With r²SCAN, we obtain for Al3Ga2PtSc3 in P-62m an ab-plane electron-phonon resistivity at 300 K of 41.39 micro-ohm cm, a phonon resistivity ρph parallel to c at T = 300 K of 20.28 micro-ohm cm, a λep of 0.160 and an electron mean free path (EMFP) at 300 K of 12.73 nm.
Calculations on sulphur (S) in P3_221 (under uniaxial strain of -0.75% in the [0001] direction) with HSE06+D3 yield a lowest ω_opt(Γ) (< 0 if imaginary) of 19.04 cm^-1.
With HSE, we obtain for ZnCuAgSiTe4 in I-4 a ρ_calc of 5.637 g cm⁻³, a mean nearest-neighbour (NN) spacing of 2.596 Å, an a-axis length of 6.128 Å, a lattice parameter c of 12.16 Å and an average distance between Te and its 4 nearest neighbours of 2.649 Å.
Calculations on NbPtCu4 in F-43m (+1.6% biaxial strain in the (110) plane, other dimensions held) with GGA-PBEsol yield a computed VBM–CBM gap of 0.0 eV.
With HLE17, we obtain for Al5N2P2As in R3m (-2% uniaxial strain along [1-100]) an average DOS within approximately ±0.2 eV of the Fermi level of 0.023 states/eV per atom.
Calculations on NiIn2 in Fm-3m with LDA yield a lowest ω_opt(Γ) (< 0 if imaginary) of 146.0 cm^-1.
With GGA-PBEsol, we obtain for NbVCN in R-3m an average DOS within approximately ±0.2 eV of the Fermi level of 0.446 states/eV per atom, a modulus of rigidity (Hill average) of 173.5 GPa, a Young's modulus (Voigt–Reuss–Hill average) of 439.7 GPa, a C11 of 553.0 GPa, a C12 of 192.4 GPa and a C13 of 202.9 GPa.
Calculations on NaZr2BiTe2 in R-3m (at 1.5 GPa) with r²SCAN yield a cell volume per atom of 27 Å3/atom.
Calculations on ZnMg3Si2O8 in R-3m with GGA-PBEsol (remark: without LO-TO splitting) yield a highest optical phonon frequency at Γ of 808 cm^-1.
With GGA-PBEsol, we obtain for CaWO4 in I41/a (+0.75% shear strain between [001] and [110]) (remark: without LO-TO splitting) a highest optical phonon frequency at Γ of 906 cm^-1. Measurements on unstrained CaWO4 (I41/a) find a highest zone-centre phonon of 910 cm⁻¹ (spontaneous Raman).
With HSE, we obtain for GaRhHf4 in P4/mmm a formation energy of -0.6 eV per atom.
With LDA, we obtain for PtZrHfS6 in P3m1 a computed VBM–CBM gap of 0.5 eV.
Calculations on lead metaniobate (PbNb2O6) in C2/m (+3% biaxial strain parallel to (001)) with ωB97X yield a computed smallest direct gap of 8.947 eV.
With GGA-PBEsol, we obtain for Al5P3Sb2 in R3m (remark: without LO-TO splitting) a highest optical phonon frequency at Γ of 445 cm^-1.
With GLLB-SC, we obtain for α-germanium monotelluride in R3m ((0001) biaxial strain, ε∥ = +1%, ε⊥ = 0) a computed smallest direct gap of 1.199 eV.
With GGA-PBEsol, we obtain for TaCr2 in Fd-3m an average DOS within approximately ±0.2 eV of the Fermi level of 1.003 states/eV per atom.